Simulation summary

ScZnIn (P-62m), (10-10) surface, 6.6 Å film
functional: hybrid DFT (HSE06)
calculated band gap: 0.0 eV

SrPdSi3 (I4mm, No. 107), (1 0 0) facet, 8.5 Å film
functional: r2SCAN+SOC
remark: doubtful
density of states within about 0.2 eV of the Fermi level: 0.336 states/eV per atom

VNi3RuSi3 (I212121)
functional: DFT (PBEsol)
volume: 12 Å³/atom

AgPS4 (P-1, No. 2), neutral vacant sulfur site (site 2 of 4), 36-atom cell, from the pure elements
functional: r2SCAN+D3(BJ)
defect formation energy: 1.0 eV

Pd7ZnAs2Te2 (I4/mmm, No. 139), neutral vacant palladium site (10-fold site), 24-atom cell, from the pure elements
functional: hybrid DFT (HSE06)
remark: doubtful: it includes the strain energy of another functional's geometry
defect formation energy: 1.9 eV

half-Heusler TiPtGe, magnesium atom occupying a platinum lattice site, 1 in 8
functional: PBEsol+DMFT
largest lasting moment of a d shell in the paramagnet: 0.399 μB
largest instantaneous moment of a d shell: 1.626 μB

ZrSeH2 (R3m)
functional: hybrid DFT (HSE06)
lattice constant a: 3.495 Å
lattice constant c: 13.81 Å
density: 5.873 g/cm³
mean distance to the nearest neighbour: 2.178 Å
mean distance from Zr to its 6 nearest neighbours: 2.098 Å

KBaSb (P6_3/mmc, No. 194), (11-20) facet, 8.9 Å film
functional: PBEsol+D3
calculated band gap: 0.2 eV

LiBaGaP2 (C2/m, No. 12), (1 0 0) facet, 10.8 Å film
functional: hybrid DFT (HSE06)
calculated band gap: 1.2 eV

MnZn2N3 (Cmc2_1, No. 36), (1 0 0) facet, 9.4 Å film
functional: r2SCAN+rVV10
remark: not the ground state
net moment: 0.3 μB/atom

CaIn2S4 (I422)
functional: GAM
hole mass (harmonic mean over directions): 0.865 m_e

BaAs3 (P2_1/c, No. 14), (0 0 1) facet, 8.5 Å film
functional: r2SCAN+D3(BJ)-ATM
ionization energy: 3.7 eV

RbClF (I4/mmm, No. 139)
functional: rSCAN
mean electron mass: 1.70 m_e

Al6P2As3Sb (P3m1, No. 156), neutral phosphorus on the arsenic site (site 3 of 3), 48-atom cell, from the pure elements
functional: MS0
remark: doubtful: it includes the strain energy of another functional's geometry
defect formation energy: -0.3 eV

Sr3PdAl3Ge2 (P-62m, No. 189)
functional: SG4
volume: 22 Å³/atom

Ge3Se2Te (P2_1/m, No. 11), (0 1 0) facet, 4.0 Å film
functional: hybrid DFT (HSE06)
calculated smallest direct gap: 2.061 eV

Ba3MnN3 (P63/m)
functional: optPBE-vdW
density of states within about 0.4 eV of the Fermi level: 0.497 states/eV per atom
spin polarisation near the Fermi level: 54.09 %
largest spin moment on one atom: 0.888 μB

Hf3ZrIn3 (P6_3/m, No. 176)
functional: DFT (PBEsol)
elastic constant C33: 156.2 GPa
elastic constant C44: 33.86 GPa
Poisson's ratio (Hill average): 0.335
longitudinal speed of sound in a polycrystal: 3.817 km/s
transverse speed of sound in a polycrystal: 1.903 km/s
elastic Debye temperature: 229.1 K

HfTi3Mn3Ir (Pmmm, No. 47)
functional: SevenNet-0 (machine-learned potential)
volume: 14 Å³/atom

NiAs-type MgTe (P63/mmc), Ca substituting for Mg, 1 in 24
functional: DFT-LDA
calculated widest gap near the Fermi level: 0.868 eV
calculated gap between filled and empty levels: 0.868 eV
experiment: undoped MgTe (phase not stated): band gap = 3.49 eV

PtTe2 (P-3m1)
functional: DFT (PBEsol)
density of states within about 0.4 eV of the Fermi level: 0.403 states/eV per atom

PbO (Pnma, No. 62), free-standing 2D crystal, 4 layers
functional: BEEF-vdW
ionization energy: 4.7 eV

CuTa2O6 (P-1), (100) surface, 3.6 Å film
functional: DFT (r2SCAN)
remark: not the ground state
ionization energy: 6.3 eV

ordered PbSe0.5Te0.5 (Pmmn, No. 59), (1 0 0) facet, 8.8 Å film
functional: hybrid DFT (HSE06)
calculated smallest direct gap: 1.307 eV
experiment: bulk PbSe0.5Te0.5 (alloy, Fm-3m): band gap = 0.3 eV (300 K, optical gap)